Calculated properties

[SevenNet-0+D3(BJ) (machine-learned potential)] monoclinic Sr2CaMoO6 [C2/m, #12]: volume = 14.0 Å³ per atom [lab value: Sr2CaMoO6 (P21/c): volume 13.79 Å³/atom (diffraction)]
[WC] AlScIn2N4 [Cmmm]: volume = 11.4 Å³ per atom
[r2SCAN+SOC] tetragonal MgCd3Zr4Zn4 [I4mm, #107]: volume = 19.4 Å³ per atom
[LAK] Pb2CaAsBr2Cl [P4/mmm]: volume = 32.9 Å³ per atom
[vdW-DF2] trigonal CaMg2Sb2 [P-3m1, #164]: volume = 30.3 Å³ per atom [lab value: volume 28.51 Å³/atom (diffraction)]
[GFN1-xTB (tight binding)] trigonal Ga2AlP3 [P3m1, #156], biaxially strained by -1% in the (0001) plane: volume = 21.8 Å³ per atom
[PET-OMat-S (machine-learned potential)] tetragonal PdSe [P42/mmc, #131], at 6 GPa: volume = 20.7 Å³ per atom [lab value: PdSe (P42/mbc) at ambient pressure: volume 19.50 Å³/atom (153 K, diffraction)]
[r2SCAN] trigonal Cd3HgZn2Te6 [P3m1, #156], at 0.5 GPa: volume = 32.6 Å³ per atom
[LDA] PbBrI [R-3m]: volume = 35.9 Å³ per atom
[HSE06] ZrCo5 [F-43m]: volume = 13.4 Å³ per atom
[HISS] orthorhombic Ca2Pd2CoNiP4 [C222, #21]: volume = 15.6 Å³ per atom
[HSE06] rhombohedral BeHg4S4Te [R3m, #160]: volume = 25.3 Å³ per atom
[r2SCAN+rVV10] SrCaZrPbO6 [R3]: volume = 13.9 Å³ per atom
[WC] In4LaY [F-43m]: volume = 25.6 Å³ per atom
[r2SCAN0] Cd4Zn3S6Se [R3m], at 4 GPa: volume = 21.9 Å³ per atom
[LDA] orthorhombic Rb2PdCl3Br [Amm2, #38]: volume = 29.6 Å³ per atom
[r2SCAN] rhombohedral Mg2Pb3S5 [R-3m, #166]: volume = 22.9 Å³ per atom
[r2SCAN] ScPd2Zn3 [P4mm]: volume = 15.4 Å³ per atom
[r2SCAN] HgGaAsS [R3m]: volume = 24.2 Å³ per atom
[PBEsol] orthorhombic WPt2 [Cmcm, #63]: volume = 15.0 Å³ per atom
[r2SCAN+D3(BJ)] VSe2 [R3m], at 4 GPa: volume = 18.7 Å³ per atom
[r2SCAN] monoclinic NiAu3 [C2/m, #12]: volume = 15.9 Å³ per atom
[PBEsol] rhombohedral AlCoF6 [R-3, #148]: volume = 11.6 Å³ per atom
[r2SCAN] monoclinic Fe9Ge [C2/m, #12], at 5 GPa: volume = 11.5 Å³ per atom